Calculated properties

Calculations on tetragonal aluminum monoxycarbide (P-4m2) with GGA-PBEsol yield a second-order elastic constant C13 of 123.3 GPa, a second-order elastic constant C33 of 158.8 GPa, a second-order elastic constant C44 of 133.9 GPa, a VRH Poisson's ratio of 0.252, a longitudinal sound velocity vl (polycrystalline) of 9.527 km s⁻¹ and a polycrystalline transverse sound velocity of 5.484 km s⁻¹.
Calculations on monoclinic Ca5SrO6 (C2/m) with v2-sregTM yield a reciprocal of the direction-averaged inverse hole effective mass of 0.862 m_0.
Calculations on rhombohedral bismuth scandate (R3c) with r²SCAN (remark: doubtful) yield a phonon thermal conductivity along the c-axis at 300 K of 3.592 W m⁻¹ K⁻¹.
With GGA-PBEsol, we obtain for orthorhombic AlGaAsSb (Pmc21) (+1% (100) biaxial strain) a mean atomic volume of 26.0 Å³/atom.
Calculations on trigonal Cd3Mg3Se5Te (P3m1) (-0.8% uniaxial strain parallel to [0001]) with DD-RSH-CAM yield a calculated electronic band gap of 1.93 eV.
Calculations on rhombohedral Mg2Be2Se3Te (R3m) (-1% uniaxial strain parallel to [1-100]) with r²SCAN yield a calculated min. direct gap of 1.665 eV.
With HSE06, we obtain for Pb2SiGe3 (Cm) a density of states within about 0.2 eV of the Fermi energy of 0.038 states/eV per atom.
Calculations on BaCu4As2 (Cmmm) (-1.2% biaxial strain in the (100) plane) with PET-OMAD-S (machine-learned potential) yield a lowest optical phonon frequency at Γ (imaginary shown as negative) of 25.47 1/cm.
Calculations on monoclinic GdSrO4 (Cm) with r²SCAN (remark: doubtful: the cells may be in different spin or electronic states, so their differences needn't come from the stated change) yield a calculated electronic band gap of 0.22 eV.
With HSE06, we obtain for HfFeGa5 (P4/mmm) a second-order elastic constant C33 of 205.5 GPa, a second-order elastic constant C44 of 65.87 GPa, a VRH Poisson's ratio of 0.268, a longitudinal sound velocity vl (polycrystalline) of 4.925 km s⁻¹, a polycrystalline transverse sound velocity of 2.774 km s⁻¹ and a θD from elastic constants of 366.2 K.
Calculations on V8Ir (I4/mmm) with TM yield a formation energy of -0.23 eV/atom.
With GGA-PBEsol, we obtain for rhombohedral InAuPtLa (R3m) a direction-averaged ρλ of 12.84 10⁻¹⁶ Ω m², a ρ0λ within the basal plane of 10.87 10⁻¹⁶ Ω m², a ρ × λ parallel to the c axis of 20.18 10⁻¹⁶ Ω m², a VRH Poisson's ratio of 0.355, a longitudinal sound velocity vl (polycrystalline) of 3.269 km s⁻¹ and a polycrystalline transverse sound velocity of 1.552 km s⁻¹.
Calculations on TaHfSi2P2 (P4mm) (on the lattice of TaNbSi2P2) with HSE06 yield a calculated electronic band gap of 0.00 eV.
Calculations on cubic strontium aluminum niobate (Fm-3m) with G0W0+BSE yield a binding energy of the lowest zero-momentum exciton of 0.750 eV and a refractive index at λ = 589 nm from the Bethe–Salpeter equation of 2.151.
As measured, GaN (P63mc) has a formation enthalpy of -100 kJ/mol. With r²SCAN, we obtain for alpha-gallium nitride a formation energy of -0.65 eV/atom.
Calculations on tetragonal AlMgBa4 (P4/mmm) with r²SCAN yield a density of states within about 0.2 eV of the Fermi energy of 0.780 states/eV per atom.
With GGA-PBEsol, we obtain for Al3BN3Sb (P3m1) a mean atomic volume of 12.6 Å³/atom.
With r²SCAN, we obtain for monoclinic Zn2AgCuRb2Se4 (C2/m) (-2.4% uniaxial strain parallel to [100]) a mean atomic volume of 26.6 Å³/atom.
With rVV10, we obtain for TaWTi2S8 (P3m1) a bulk modulus B of 51 GPa.
With HSEsol, we obtain for LaAg3Zn2 (P6/mmm) a density of states within about 0.2 eV of the Fermi energy of 0.476 states/eV per atom.
Calculations on tetragonal B3N2P (I-4m2) with PET-MAD-S 1.6 (machine-learned potential) yield a formation energy of -0.60 eV/atom.
Calculations on monoclinic Sn2SeS (C2/m) with rVV10 (remark: doubtful: it includes the strain energy of another functional's geometry) yield a formation energy of -0.51 eV/atom.
With GGA-PBEsol, we obtain for monoclinic sodium antimonite (C2/c) a formation energy of -1.52 eV/atom.
Experimentally, unstrained CdO (Fm-3m) has a volume of 12.95 Å³/atom (diffraction). Calculations on rhombohedral cadmium oxide (R3m) (-1% uniaxial strain parallel to [0001]) with GGA-PBEsol yield a mean atomic volume of 16.1 Å³/atom.
Calculations on tetragonal Ir3Fe (P4/mmm) (+3.6% (110) biaxial strain) with AM05 yield a calculated electronic band gap of 0.00 eV.
Calculations on tetragonal LuNaRb2F6 (I4/m) with GGA-PBEsol yield an electron band mass of 0.49 m_0.
Calculations on orthorhombic CdSrBa2S4 (Cmmm) with mTASK yield a calculated min. direct gap of 3.069 eV.
In the lab, Ca3Ga3Si2TaO14 (P321) shows a volume of 12.34 Å³/atom (293 K, diffraction). With SevenNet-0 (machine-learned potential), we obtain for Ca3Ga3Si2TaO14 (P321) a mean atomic volume of 12.8 Å³/atom.
With HSE06, we obtain for tetragonal ZnPb3S4 (P4/mmm) (using the Pb3SnS4 cell parameters) a calculated electronic band gap of 1.03 eV.
Calculations on monoclinic stannous chloride (C2/m) (+2.4% (100) biaxial strain) with r2SCAN+rVV10 yield a longest Cl–neighbour distance in the first coordination sphere of 2.913 angstrom and an out-of-plane strain ε⊥ for the (100) orientation of -4.143 %.
With GAM, we obtain for monoclinic SiSe2F5 (C2/m) (remark: doubtful: it includes the strain energy of another functional's geometry) a formation energy of -2.17 eV/atom.
Calculations on Zr2Ir3Cd2 (R-3m) (-2.4% uniaxial strain along [1-100]) with PET-OMat-S (machine-learned potential) yield a mean atomic volume of 19.2 Å³/atom.